CuBSTe (I2<sub>1</sub>2<sub>1</sub>2<sub>1</sub>) by HSE03+SOC -> mean atomic volume 18 Å³ per atom
Ti<sub>4</sub>Ru<sub>5</sub>Ga (P4/mmm) by DFT-PBEsol -> mean atomic volume 14 Å³ per atom
Pd<sub>2</sub>CoCuO<sub>4</sub> (P2/m) by CHGNet 0.3.0 (machine-learned potential) -> mean atomic volume 11 Å³ per atom
ordered Sn<sub>0.5</sub>Ge<sub>0.5</sub>Sb<sub>2</sub>Te<sub>4</sub> (C2/m) by r2SCAN+rVV10 -> mean atomic volume 32 Å³ per atom
V<sub>3</sub>SiGe<sub>5</sub> (C2) by PET-MAD-S 1.6 (machine-learned potential) -> mean atomic volume 14 Å³ per atom
CrCoNi<sub>2</sub>S<sub>4</sub> (P-42m) by DFT-r2SCAN (remark: doubtful) -> mean atomic volume 17 Å³ per atom
HT-TiPtGe (Pnma) by MACE-MPA-0 (machine-learned potential) -> mean atomic volume 16 Å³ per atom
ordered Mg<sub>2</sub>Zn<sub>0.5</sub>Cd<sub>0.5</sub>Zr<sub>2</sub> (Cmmm) by DFT-HSE06 -> mean atomic volume 21 Å³ per atom
Ba<sub>2</sub>Zn<sub>4</sub>AlSn<sub>3</sub> (P-4m2) by DFT-r2SCAN -> mean atomic volume 25 Å³ per atom
Sr2MoO4 (Fmmm) by MACE-MPA-0 (machine-learned potential) -> mean atomic volume 15 Å³ per atom
MgRuIrGe (F-43m) by DFT-PBEsol -> mean atomic volume 14 Å³ per atom
TiVN<sub>2</sub> (P4/mmm) by DFT (LDA) -> mean atomic volume 9 Å³ per atom
ZrTaW2C4 (P-1) by PET-OMAD-S (machine-learned potential) -> mean atomic volume 11 Å³ per atom
Nb<sub>2</sub>WS<sub>4</sub>Se<sub>2</sub> (Cm) by rVV10 -> mean atomic volume 20 Å³ per atom
tetragonal AgRa2ReS2O4 (I4/mmm) by DFT-r2SCAN -> mean atomic volume 20 Å³ per atom
Cs<sub>2</sub>BaCdHgS<sub>4</sub> (Cm) by DFT-r2SCAN -> mean atomic volume 33 Å³ per atom
Mg<sub>3</sub>La<sub>3</sub>Cu<sub>3</sub>As<sub>2</sub>P<sub>4</sub> (Cm) by PET-MAD-S 1.6 (machine-learned potential) -> mean atomic volume 21 Å³ per atom
Co<sub>5</sub>Pt<sub>4</sub> (I4/mmm) by MACE-MPA-0 (machine-learned potential) -> mean atomic volume 13 Å³ per atom
Mg<sub>4</sub>SnTe<sub>2</sub>Se<sub>3</sub> (Cm) by DFT-r2SCAN -> mean atomic volume 30 Å³ per atom
Ti2V2N (P4/mmm) by MS-PBEl -> mean atomic volume 13 Å³ per atom
Au<sub>3</sub>Ag<sub>4</sub>Sn<sub>2</sub> (C2/m) by DFT-PBEsol -> mean atomic volume 18 Å³ per atom
CaPb2 (Pnma) by DFT-r2SCAN -> mean atomic volume 31 Å³ per atom
IrAl<sub>2</sub> (P-62m) by DFT-r2SCAN -> mean atomic volume 14 Å³ per atom
Sc3ZnO (Pm-3m) by DFT-r2SCAN -> mean atomic volume 16 Å³ per atom
monoclinic lanthanum tantalate by MACE-MPA-0 (machine-learned potential) -> mean atomic volume 14 Å³ per atom [measured: volume 13.63 Å³/atom (diffraction)]
HfS2 (C2/m) by r2SCAN+D3(BJ) -> mean atomic volume 23 Å³ per atom
Ca<sub>2</sub>Ag<sub>3</sub>Au<sub>5</sub>P<sub>4</sub> (Pm) by PET-MAD-S 1.6 (machine-learned potential) -> mean atomic volume 19 Å³ per atom
BaAg2F12 (P-4m2) by HSE06+D3 -> mean atomic volume 17 Å³ per atom
InAlSe2 (C2/m) by DFT-r2SCAN -> mean atomic volume 29 Å³ per atom
LaIr<sub>4</sub>Ge<sub>6</sub> (I-42m) by r2SCAN+SOC -> mean atomic volume 18 Å³ per atom
InSbTe<sub>4</sub> (C2/m) by PET-OMAD-S (machine-learned potential) -> mean atomic volume 30 Å³ per atom
NiAu<sub>3</sub> (P4/mmm) by DFT-r2SCAN -> mean atomic volume 16 Å³ per atom